Fe5GaSi2 (iron gallium silicide) in I4/mmm was studied in DFT (PBEsol), where its magnetic moment equals 0.37 μB/atom.
Within DFT (PBEsol), HfTi2VO8 (hafnium titanium vanadium oxide) in C222 (+1.6% biaxial strain in the (100) plane) is found to have a magnetic moment of 0.08 μB/atom.
Within DFT-LDA, intermetallic CoCu3In2 in Cm is found to have a magnetic moment of 0.15 μB/atom.
intermetallic CrNiCo4Al2 in R-3m was studied in optB88-vdW, where its magnetic moment equals 0.71 μB/atom.
Sr3Cr2O8 (strontium chromium oxide) in R-3m was studied in HSE06 hybrid DFT, where its magnetic moment equals 0.15 μB/atom. Measurements on Sr3Cr2O8 (monoclinic, orbitally ordered, C2/c) find a saturation moment per atom of 0.1515 μB (single crystal, in a saturating field, 1.5 K, pulsed high-field magnetisation).
intermetallic VAu4 in C2/m (+3% biaxial strain in the (100) plane) was studied in rev-vdW-DF2, where its magnetic moment equals 0.00 μB/atom. As measured, unstrained VAu4 (I4/m) has a saturation moment per atom of 0.2013 μB (pulsed-field magnetization).
Within WC, intermetallic Cr2NiAu in P4/mmm (+2.4% uniaxial strain along [110]) is found to have a magnetic moment of 0.00 μB/atom.
Within mTASK, TlNiAlF6 (thallium nickel aluminum fluoride) in P312 is found to have a magnetic moment of 0.22 μB/atom.